cubic CuZr [Pm-3m, #221], under biaxial strain of +1.5% in the (111) plane / LDA / volume 17 Å³ per atom
C15 TiCo2 [Fd-3m] / LDA / volume 11 Å³ per atom [experiment: volume 12.55 Å³/atom (diffraction)]
WCrTe4 [P-6m2], +2.4% biaxial strain in the (0001) plane / rev-vdW-DF2 / volume 26 Å³ per atom
rutile O2Sn [P42/mnm, #136], P = 4 GPa / WC / volume 12 Å³ per atom [experiment: O2Sn (P42/mnm) at ambient pressure: volume 11.92 Å³/atom (diffraction)]
orthorhombic AuLi2P [Cmcm, #63] / PBE+D3(BJ) / volume 16 Å³ per atom
rhombohedral Pb2SSe [R-3m, #166] / PET-OMAD-S (machine-learned potential) / volume 27 Å³ per atom
tetragonal AsF2Na5 [P4/mmm, #123], P = 12 GPa / PBE+D3(BJ) / volume 15 Å³ per atom
fcc Au, P = 4 GPa / PBE+D3(BJ) / volume 17 Å³ per atom [experiment: Au (Fm-3m) at ambient pressure: volume 16.96 Å³/atom (diffraction)]
tetragonal Cu3Te2 [P4mm, #99] / r²SCAN / volume 20 Å³ per atom
GeSi9 [Cm] / Tersoff (force field) / volume 20 Å³ per atom
orthorhombic FeNiPdPt [Pmmm, #47], -1% uniaxial deformation along [010] / MACE-MPA-0 (machine-learned potential) / volume 14 Å³ per atom
orthorhombic Cu3InO2 [Pmma, #51], P = 16 GPa / r²SCAN / volume 12 Å³ per atom
trigonal SiTaTi [P3212, #153] / PET-OMat-S (machine-learned potential) / volume 16 Å³ per atom
β-GaN / GGA-PBEsol / volume 11 Å³ per atom [experiment: GaN (P63mc): volume 11.52 Å³/atom (diffraction)]
tetragonal Ag2CuGa [P4/mmm, #123], P = 16 GPa / GGA-PBEsol / volume 14 Å³ per atom
MgCuPCl [I-4m2] / GGA-PBE / volume 19 Å³ per atom
monoclinic AlLuO3 [Cm, #8] / GGA-PBE / volume 11 Å³ per atom
orthorhombic CoNi3Si4 [Pmc21, #26], under biaxial strain of +0.8% in the (001) plane / SevenNet-l3i5 (machine-learned potential) / volume 12 Å³ per atom
WC-type NNb, +1% uniaxial deformation along [1-100] / GGA-PBE / volume 11 Å³ per atom [experiment: unstrained NNb (P-6m2): volume 10.44 Å³/atom (diffraction)]
orthorhombic AgCuO [Cmme, #67], P = 2.5 GPa / PET-OMAD-S (machine-learned potential) / volume 14 Å³ per atom
hexagonal NbS2Te2W [P-6m2, #187] / PBE+D3(BJ) / volume 21 Å³ per atom
orthorhombic O7TaY3 [Cmcm, #63], P = 8 GPa / PET-OMat-S+D3(BJ) (machine-learned potential) / volume 13 Å³ per atom [experiment: O7TaY3 (C2221) at ambient pressure: volume 13.17 Å³/atom (diffraction)]
Mn2SWO7 [P21] / PBE+U / volume 15 Å³ per atom
tetragonal CrMnSe2 [P4/mmm, #123] / SevenNet-l3i5 (machine-learned potential) / volume 19 Å³ per atom